DFT results

crystal	symmetry	case	method	remark	result	experiment
dhcp Al	No. 194	-	r²SCAN	-	density of states within about 0.2 eV of the Fermi level 0.361 states/eV per atom; mean Fermi velocity 13.51 10⁵ m/s	-
Ni4TiGeO8	F-43m	-	RPBE	not the ground state; doubtful: it includes the strain energy of another functional's geometry	formation energy -1.2 eV/atom	-
CrMoO$_{6}$	-	2D form, -1% biaxial strain in its plane	r²SCAN	-	mean electron effective mass 0.99 m_e	-
6H-SiC	No. 186	-2.4% biaxial strain in the (11-20) plane	PET-OMat-S (machine-learned potential)	-	energy relative to the unstrained cell 20.85 meV/atom; mean in-plane stress, positive in tension -13.55 GPa	-
InSb$_{3}$STe$_{2}$Se$_{3}$	No. 8	-	r²SCAN+D3(BJ)	doubtful: the gap is so narrow that the bands may be inverted	hole mass (harmonic mean over directions) 0.434 m_e	-
BAs	No. 156	-	rev-vdW-DF2	-	lowest optical phonon at the zone centre (negative if imaginary) 30.14 cm⁻¹	-
Ba2Ge	Pnma	-	SevenNet-l3i5+D3(BJ) (machine-learned potential)	-	volume 39 Å³/atom	volume = 38.42 Å³/atom (diffraction)
CaRu2SnO6	R32	-	GGA-PBE	-	volume 12 Å³/atom	-
Co$_{2}$PtNiAs$_{2}$	No. 189	-	GGA-PBE	-	formation energy -0.1 eV/atom	-
WO$_{3}$	No. 129	+3% uniaxial strain along [110]	PET-MAD-S 1.6 (machine-learned potential)	without LO-TO splitting	highest zone-center phonon frequency 973 cm-1	-
LaSO	Cmce	+1.5% uniaxial strain along [100]	r²SCAN	without LO-TO splitting	highest zone-center phonon frequency 503 cm-1	unstrained LaSO (Cmce): highest zone-centre phonon = 498 cm⁻¹ (powder, Raman)
RbPb$_{2}$PBr$_{2}$	No. 187	+2% biaxial strain in the (0001) plane	PET-MAD-S 1.6 (machine-learned potential)	-	energy relative to the unstrained cell 3.821 meV/atom; mean in-plane stress, positive in tension 0.922 GPa	-